| Crystal | Space group | Case | experiment | Functional | Remark | Result |
|---|---|---|---|---|---|---|
| cadmium(II) telluride | - | Ag at the Cd position (Ag_{Cd}), site fraction 1/16 | - | PBE | - | substitutional energy 1.23 eV |
| Ba2CuO3(001) slab | Immm | 19.5 Å thick layer | - | PBEsol | - | surface energy σ 0.47 J/m² |
| B5CLa(110) slab | P4mm | 11.8 Å thick layer | - | r²SCAN+SOC | - | vacuum work function 4.50 eV |
| Au5CuSn6(10-10) slab | P-3m1 | 11.2 Å thick layer | - | PBEsol | - | avg. NN distance rNN 2.719 Å; height difference between the highest and lowest nuclei in the film 9.607 Å; minimum nearest-neighbour distance 2.558 Å |
| anatase-type zirconium oxide(110) slab | - | 7.1 Å thick layer | - | HSE06@PBE | - | VBM depth below vacuum 7.12 eV |
| Pb2SnSe3 | P-3m1 | (11-20) surface, 4.3 Å film | Pb2SnSe3 (alloy, Fm-3m): band gap = 0.1 eV (film, doped, 2 K, infrared Landau-level magneto-spectroscopy) | LDA | - | calculated band gap 1.15 eV |
| zirconium titanate(100) slab | I-4m2 | 3.9 Å thick layer | bulk ZrTiO4 (alloy, Pbcn): band gap = 3.65 eV (diffuse reflectance at room temperature) | LDA | - | calculated band gap 3.61 eV |
| MoN4TaW2(11-20) slab | P3m1 | 4.3 Å thick layer | - | r2SCAN | doubtful: it includes the strain energy of another functional's geometry | surface energy σ 2.66 J/m² |
| GeO4Si(110) slab | I4_1md | 8.7 Å thick layer | - | HSE06@PBE | - | EA 5.20 eV |
| 2H AlCu3 martensite(100) slab | - | 8.5 Å thick layer | - | LDA | doubtful: it includes the strain energy of another functional's geometry | surface energy σ 1.72 J/m² |
| AlGaHf5N2Zr | Cm | - | - | r2SCAN | - | calculated band gap 0.00 eV |
| γ-iron disilicide | - | - | - | WC | doubtful | magnetic moment 0.00 Bohr magnetons per atom |